## CaSe2 [#12]
PBEsol results
V/N: 29 A^3/atom

## AgTaO3 [#12]
r²SCAN results
minimum first-shell distance around O: 1.810 Å
maximum first-shell O–neighbour separation r_max: 2.262 Å

## RbSr2O6At [R-3]
HISS+SOC results
calculated VBM–CBM gap: 4.1 eV

## ZrSiN2O [Cc]
r²SCAN results
VRH shear modulus G: 50.46 GPa
aggregate Young's modulus Y (VRH): 134.1 GPa
Poisson's ratio from the Hill-averaged bulk and shear moduli: 0.329
speed of sound (longitudinal, polycrystalline): 7.494 km s⁻¹
transverse sound velocity vt of the polycrystalline aggregate: 3.783 km s⁻¹

## InSnSb [#156], +1.5% strain along [0001], no Poisson relaxation
PBEsol results
remark: without LO-TO splitting
highest phonon wavenumber at q = 0 (without LO–TO splitting): 122 cm^-1

## InS [I4/mmm]
vdW-DF3-opt2 results
total energy with respect to the Pnnm structure: 18.92 meV atom⁻¹

## Ba3PtO4 [I4/mmm]
HSE06 results
a-axis length: 6.379 Å
c lattice constant: 7.124 Å
ρ_calc: 7.688 g/cc
mean nearest-neighbour (NN) spacing: 2.303 Å

## Ca2PdIn [#123]
PBEsol results
bulk elastic modulus: 48 GPa

## Ge7Sb [#160]
HSEsol results
calculated VBM–CBM gap: 0.0 eV

## Mg2CoZn2Hg [#12]
r²SCAN results
average Hg-site bond length (12 nearest neighbors): 2.819 Å

## ordered Sn0.25Ge1.75Pb [#156]
BLYP results
remark: doubtful
density of states within about 0.4 eV of the Fermi energy: 0.328 states/eV per atom

## Li2BiAsO6 [#5]
HSE06 results
formation energy: -1.4 eV atom⁻¹

## BeZn3SeTe3 [#38]
PBEsol results
remark: doubtful
mean high-frequency relative permittivity: 8.300
polarization-averaged long-wavelength refractive index: 2.881

## Ta2TiC3 [#129]
PBEsol results
phonon contribution to the basal-plane electrical resistivity at 300 K: 17.89 μΩ cm
ρc (phonon-limited, 300 K): 16.15 μΩ cm
EPC constant λ: 0.625
electronic mean free path ℓ at 300 K: 5.461 nm

## ordered K0.5Li0.5TlO [#8]
DD-RSH-CAM results
calculated minimum vertical band gap: 3.127 eV

## wurtzite Si0.5Ge0.5, under +3.6% shear between [11-20] and [0001]
HSE06 results
remark: without LO-TO splitting
highest phonon wavenumber at q = 0 (without LO–TO splitting): 420 cm^-1
expt.: Si0.5Ge0.5 (diamond-type random alloy, Fd-3m): highest zone-centre phonon 490 cm⁻¹ (film, 300 K, Raman scattering)